HISS gives intermetallic BaCa₂Zn₁₁ (Immm) (+3.38% [001]/[100] shear strain) a calculated energy band gap of 0.00 eV.
GAM predicts that double perovskite GdBa₂SbO₆ has a calculated energy band gap of 2.51 eV. Experimentally, it has a band gap of 4.46 eV (UV-Vis reflectance).
ωB97X predicts that Rb2PbTe2 (Ibam) has a calculated energy band gap of 5.42 eV.
DFT-PBEsol gives V₂ZnO (vanadium zinc oxide) (Cmcm) (same cell size and shape as Ti₂ZnO) a calculated energy band gap of 0.00 eV.
DFT-HSE06 gives Pb₇SiC₄ (P3m1) (at 8 GPa) a calculated energy band gap of 0.00 eV.
DFT-PBEsol gives BaGe₃O₄ (P6̄2c) (+2.4% (101̄0) biaxial strain) a calculated energy band gap of 2.19 eV.
HSE06+D3 gives C₉H₃Cl₂NO₂S (C2/c) (at 4.5 GPa) a calculated energy band gap of 3.63 eV.
WC gives BaTiS₄ (barium titanium sulfide) (C2/c) (-2% (100) biaxial strain) a calculated energy band gap of 1.34 eV.
vdW-DF-C09 gives CaCdMo2O8 (I-4) (on the lattice of SrCaMo2O8) a calculated energy band gap of 2.40 eV.
DFT (LDA) gives WTi2 (P-1) a calculated energy band gap of 0.00 eV.
SOGGA gives Ba₂Ca₂PBiS (I4mm) a calculated energy band gap of 0.26 eV.
DFT-HSE06 predicts that Ta4Os2NiPdSn4 (I-4) has a calculated energy band gap of 0.84 eV.
DFT-r2SCAN gives TlNO₂ (P3₁21) a calculated energy band gap of 1.78 eV.
DFT-HSE06 predicts that CaAl₂ZrO₆ (calcium aluminum zirconium oxide) (R3) has a calculated energy band gap of 6.18 eV.
r2SCAN0 gives Pb2Zn3Te5 (R3m) (at 3 GPa) a calculated energy band gap of 1.44 eV.
DFT-HSE06 gives HfZrMo₄O₁₆ (hafnium zirconium molybdenum oxide) (C2) (at 5 GPa) a calculated energy band gap of 4.38 eV.
MS-PBEl gives CaAs (calcium arsenide) (F4̄3m) a calculated energy band gap of 0.00 eV.
DFT-HSE06 gives GeSc₂S₂Te₂ (Pmm2) (at 0.5 GPa) (remark: doubtful) a calculated energy band gap of 0.73 eV.
DFT (LDA) predicts that intermetallic Hf₂CrNi (P4/mmm) (same cell size and shape as Hf₂CrPt) has a calculated energy band gap of 0.00 eV.
DFT-r2SCAN predicts that intermetallic TaRu₂In (Fm3̄m) (+4.5% [110]/[001] shear strain) has a calculated energy band gap of 0.00 eV.
DFT-HSE06 gives In2Ga3P4As (R3m) a calculated energy band gap of 1.07 eV.
DFT (LDA) predicts that Re₂W₂S₅Te₃ (P3m1) (+2% biaxial strain in (0001), no Poisson relaxation) has a calculated energy band gap of 0.00 eV.
r2SCAN+rVV10 predicts that intermetallic TiPtAg₂ (P2₁/m) has a calculated energy band gap of 0.00 eV.
HSE06+D3(BJ) gives InGaS₃ (indium gallium sulfide) (Cmc2₁) (uniaxial ε_[001] = +1%, ε⊥ = 0) a calculated energy band gap of 2.74 eV. As measured, unstrained InGaS3 (P61) has a band gap of 2.73 eV (imaging spectroscopic ellipsometry).